ilmenite iron(II) titanate; r2SCANh; bulk modulus B0: 192 GPa; vs lab value: bulk modulus = 177 GPa (ilmenite, single crystal, isothermal, K' assumed 4, diamond anvil cell XRD)
Ba₂B₁₀O₁₇ (space group #2); r2SCANh; mean atomic volume: 11 Å³/atom; vs lab value: volume = 10.64 Å³/atom (296 K, diffraction)